Computed values

Task: estimate the HISS result for the Ga2Ag3(10-11) surface (R-3, No. 148) (12.0 Å thick).
Answer: theoretical bandgap 0.00 eV

Task: estimate the r²SCAN result for the FeMn4Ta5(110) surface (P4/mmm, No. 123) (8.6 Å thick).
Answer: theoretical bandgap 0.00 eV

Q: What does r2SCAN+SOC give for MgPd2Zn5 (C2/m)?
A: The theoretical bandgap is 0.00 eV.

Task: estimate the HSE06 result for ZnBeTeS (Cm, No. 8).
Answer: theoretical bandgap 2.39 eV

Task: estimate the HSE06 result for TaYSr2O6 (P21/c, No. 14).
Answer: theoretical bandgap 5.51 eV
Measurements on TaYSr2O6 (P21/c) find an optical gap of 4.7 eV (at room temperature, from the onset of optical absorption).

Task: estimate the r²SCAN result for the ordered AlP0.25As0.25Sb0.5(010) surface (Cm, No. 8) (10.4 Å thick).
Answer: theoretical bandgap 1.00 eV

Q: What does HSE03 give for the Bi2CaO4(001) surface (C2/m, No. 12) (12.2 Å thick)?
A: The theoretical bandgap is 3.03 eV.

Task: estimate the HSE06 result for ordered CaTlSBr0.5Cl0.5 (Pm, No. 6).
Answer: theoretical bandgap 3.18 eV

Task: estimate the HSE06+D3(BJ) result for an isolated sheet of Pt2TaSSe5 (Cm, No. 8) (2-layer).
Answer: theoretical bandgap 0.00 eV

Task: estimate the sX-LDA result for the Ca3STe2(10-10) surface (P63/mmc, No. 194) (7.3 Å thick) (remark: doubtful: the cells may differ in a second way, such as a distortion that only some of them made, so their differences needn't come from the stated change).
Answer: theoretical bandgap 0.84 eV

Task: estimate the HSE06 result for the Ga2Pt4Ca3(010) surface (C2/m, No. 12) (6.4 Å thick).
Answer: theoretical bandgap 0.00 eV

Task: estimate the PBEsol+DMFT result for Al3Cu2CoZrHf2 (Amm2, No. 38).
Answer: theoretical bandgap 0.00 eV

Q: What does HSEsol give for Ru5Nb3Ti2 (C2/m, No. 12)?
A: The theoretical bandgap is 0.00 eV.

Task: estimate the r²SCAN result for ZnMo2 (P-3m1, No. 164).
Answer: theoretical bandgap 0.00 eV

Task: estimate the HSE06 result for Pt3Zn5V (Imm2, No. 44).
Answer: theoretical bandgap 0.00 eV

Task: estimate the HSE06 result for the Zn3CuAu2Sc3(10-10) surface (P-62m, No. 189) (6.1 Å thick).
Answer: theoretical bandgap 0.00 eV

Task: estimate the HSE06 result for W3Ta2Si10 (C2/m, No. 12).
Answer: theoretical bandgap 0.00 eV

Q: What does HSE06 give for ordered Rb0.25K0.75GaH (Pm, No. 6)?
A: The theoretical bandgap is 0.00 eV.

Task: estimate the HSE06 result for a (10-10) surface slab of InSc2N (≈14-Å-thick layer with the outermost In substituted by Tl, indices in the ordered crystal's lattice basis).
Answer: theoretical bandgap 0.00 eV

Q: What does rVV10 give for an isolated sheet of CoSe (R-3m, No. 166) (layer number N = 1)?
A: The theoretical bandgap is 0.00 eV.

Task: estimate the HISS result for a (001) surface slab of Zn2Ti3O (≈8-Å-thick layer with the outermost Ti substituted by Zr, indices in the ordered crystal's lattice basis).
Answer: theoretical bandgap 0.00 eV

Q: What does HSE12s give for a (001) surface slab of Y2Sb (ca. 8 Å thick)?
A: The theoretical bandgap is 0.00 eV.

Q: What does HSE06 give for the ordered In0.5Ga1.5NAs(11-20) surface (R3m, No. 160) (7.2 Å thick)?
A: The theoretical bandgap is 1.08 eV.

Task: estimate the LDA result for the PtK2H4(100) surface (P42/mnm, No. 136) (5.6 Å thick).
Answer: theoretical bandgap 3.09 eV